DFT results

With PBEsol (partly with r²SCAN force constants) + T-matrix and Boltzmann transport, we obtain for an interstitial Zn atom in zinc-blende GaP (1E20 defects/cc, defect charge +2, free-carrier scattering off) (remark: the same calculation in r2SCAN missed its lab check on dopants that give free carriers; the defect's scattering is probably a little low) a lattice thermal conductivity suppression (1 − κ_L/κ_L,0) at 300 K of 61 % and a defect contribution to the thermal resistivity at 300 K of 16 m K/kW.
With HSE06-D3(BJ)//r²SCAN+rVV10, we obtain for the etch step (*Si)SiCl3 + HF(g) → *SiH + SiCl3F(g) (HF breaking the last Si-Si back bond) on Si(111):H with one H per top Si (1.15 nm² surface cell) (remark: not checked against measurements) an E_ads before reaction (negative = bound) of -0.18 eV, an energy change of reaction, separated reactants to products after desorption of -0.62 eV, a ΔE from separated reactants to adsorbed products, prior to desorption of -0.85 eV and an E_des of the gaseous product of 0.23 eV.
With RPBE//rev-vdW-DF2, we obtain for the reaction Mo((CH3)3CN)2(N(CH3)2)2(NH2)* + H* → Mo((CH3)3CN)2(N(CH3)2)(NH2)* + HN(CH3)2* on Mo/N-terminated β-Mo2N(001) (remark: this method puts whole depositions too far uphill) a Δ_rE for separately adsorbed species of -2.26 eV.
With LDA + Kubo-Greenwood on PBEsol geometries, we obtain for randomly placed Al atoms on Ca sites in Al2Ca (space group Fd-3m) (5.9 per 100 lattice sites, or 18% of the Ca sites, atoms at rest, averaged over directions) (remark: not checked against measurements) a residual (zero-temperature) resistivity of 32.7 μΩ cm and a concentration-normalised residual resistivity of the defects of 5.6 μΩ cm per % of sites.
With transition-state theory on HSE06-D3(BJ)//r²SCAN+rVV10, we obtain for the etch step HF(g) → F (on 1 Ti) + H (on 1 O) (HF splitting its H-F bond, starting over Ti and O) on hydroxylated anatase TiO2(001) bearing 4.7 terminal OH groups per nm² (1.28 nm² surface cell) (remark: not checked against measurements) a log10 of the rate per empty site in s⁻¹ for gas-phase reactant at 1 Torr crossing the barrier at 250 °C of 4.6, a log10 of the rate per empty site in s⁻¹ for gas-phase reactant at 1 Torr crossing the barrier at 600 °C of 4.0, a log10 of the unimolecular rate constant in s⁻¹ at 25 °C, adsorbed state to transition state of 10.4, a log10 of the unimolecular rate constant in s⁻¹ at 250 °C, adsorbed state to transition state of 11.1 and a log10 of the unimolecular rate constant in s⁻¹ at 600 °C, adsorbed state to transition state of 11.5.
Calculations on the breaking of the silicon-silicon bond in Si(SiH3)F2-SiH3 (a molecular model of silicon) by the H2F3⁻ ion in water (3 additional explicit H₂O, etchant at 1 mol L⁻¹, associative reaction path) with r²SCAN-D4/SMD//B3LYP-D4 (remark: this method missed its lab check) yield a ΔG of the reactant complex vs. separated reactants (25 °C) of 15.6 kJ/mol, a ΔG(INT1, adduct) at 25 °C relative to separated reactants of -7.4 kJ/mol, a ΔG of the second intermediate vs. separated reactants (bond broken, new group bound to the center, 25 °C) of 55.4 kJ/mol, a TS3 free energy relative to infinitely separated reactants (Si–F bond-forming step with 3 H transfers, T = 25 °C) of 47.4 kJ/mol and a product-complex free energy at 25 °C, referenced to the free reactants of -127.5 kJ/mol.
Calculations on cubic PbMgLi2 (space group Fm-3m, cubic) with RPBE yield a lattice parameter a of 6.926 Å. Measurements on it find a = 6.822 Å (diffraction).
With ωB97M(2)//PBE0-D3(BJ), we obtain for the gas-phase reaction AlH2(hfac) → AlH(hfac) + H (hfac: hexafluoroacetylacetonate) (remark: not checked against measurements) a molar enthalpy of reaction at 298 K of 273.8 kJ/mol.